AgPbI3 [Cmcm]
functional: LAK
E_form: -0.75 eV atom⁻¹

Al1 Au2 Li1 [Fm3̄m]
functional: DFT-LDA
E_form: -0.60 eV atom⁻¹

Cu6 Ni1 Zn1 [P4/mmm]
functional: SevenNet-0 (machine-learned potential)
E_form: -0.01 eV atom⁻¹

B1 Pt3 Sr1 [P4mm]
functional: PET-OMat-S (machine-learned potential)
E_form: -0.61 eV atom⁻¹

CuAg7 [Fm-3m]
functional: DFT (PBEsol)
E_form: 0.04 eV atom⁻¹

Ag3In5 [Pmmm]
functional: HSE06 hybrid DFT
remark: doubtful: it includes the strain energy of another functional's geometry
E_form: 0.02 eV atom⁻¹

Al3 Nb2 Pt1 [R3̄m]
functional: r2SCAN meta-GGA
E_form: -0.75 eV atom⁻¹

Al1 Cu5 Pt1 [R3m]
functional: DFT (PBEsol)
E_form: -0.06 eV atom⁻¹

Cs1 Ga1 Se2 [C2/c]
functional: rSCAN
remark: doubtful: it includes the strain energy of another functional's geometry
E_form: -1.15 eV atom⁻¹

Cd1 La2 Ni1 O6 [R3̄], R-3 order with 50% unlike pairs
functional: r2SCAN meta-GGA
E_form: -2.38 eV atom⁻¹

Al1 Co4 Fe2 Ge1 [P4/nmm]
functional: r2SCAN meta-GGA
E_form: -0.34 eV atom⁻¹

Ba2 O6 Ta1 Zr1 [Fm3̄m]
functional: SevenNet-l3i5 (machine-learned potential)
E_form: -3.05 eV atom⁻¹

Ag2 Ca1 Ge1 [Fm3̄m]
functional: HSE06 hybrid DFT
E_form: -0.19 eV atom⁻¹

SrAg2F8 [I422]
functional: DFT (PBEsol)
E_form: -1.86 eV atom⁻¹

C1 Cr2 N3 Zr2 [Imm2], spins ferromagnetic
functional: TM
remark: doubtful: it includes the strain energy of another functional's geometry
E_form: -0.79 eV atom⁻¹

Co1 Cu1 Ir1 Nb1 [F4̄3m]
functional: MS-PBEl
E_form: -0.18 eV atom⁻¹

Co1 Nb5 Zn4 [P4/mmm]
functional: HSE06 hybrid DFT
E_form: -0.10 eV atom⁻¹

Ag1 Ca1 La1 Se3 [P2₁/m]
functional: PET-MAD-S 1.6 (machine-learned potential)
E_form: -1.72 eV atom⁻¹

Pt1 Rh1 V2 [P4/mmm]
functional: AM05
remark: doubtful: it includes the strain energy of another functional's geometry
E_form: -0.48 eV atom⁻¹

Ca1 I1 O6 Tl1 [P312]
functional: HSE06 hybrid DFT
E_form: -1.11 eV atom⁻¹

As1 Ge3 Mo1 V1 [Cm]
functional: DFT-LDA
remark: doubtful: it includes the strain energy of another functional's geometry
E_form: -0.23 eV atom⁻¹

BaCaCu8Sb4 [C2/m]
functional: MACE-MPA-0 (machine-learned potential)
E_form: -0.22 eV atom⁻¹

Cu1 S3 Ti1 Tl1 [P2₁/m]
functional: HSE06 hybrid DFT
E_form: -0.95 eV atom⁻¹

Cr2Mn3Al [P4/mmm]
functional: DFT (PBEsol)
E_form: -0.16 eV atom⁻¹

In5Al3As5Sb3 [R3m]
functional: DFT-LDA
remark: doubtful: it includes the strain energy of another functional's geometry
E_form: -0.19 eV atom⁻¹

Al8 Co1 Ga4 La2 Pt1 [I4/mmm]
functional: AM05
remark: doubtful: it includes the strain energy of another functional's geometry
E_form: -0.61 eV atom⁻¹

As2 Cd1 Li4 [R3̄m]
functional: PET-OMAD-S (machine-learned potential)
E_form: -0.56 eV atom⁻¹

Br1 Cl3 Ir2 O2 [C2]
functional: r2SCAN+rVV10
E_form: -0.60 eV atom⁻¹

Ag1 Ti1 [Fd3̄m]
functional: SCAN
remark: doubtful: it includes the strain energy of another functional's geometry
E_form: 0.18 eV atom⁻¹
experiment: Ag1 Ti1 (P4/nmm): formation enthalpy = -3.199 kJ/mol (powder, direct synthesis calorimetry)

Cr5 Ga2 Ti1 [P4̄m2]
functional: r2SCAN meta-GGA
E_form: 0.09 eV atom⁻¹

Al1 In1 S3 [Pm3̄m]
functional: MS-PBEl
E_form: -0.11 eV atom⁻¹

As1 Ca1 Pd1 [P6̄m2]
functional: r2SCAN meta-GGA
E_form: -1.06 eV atom⁻¹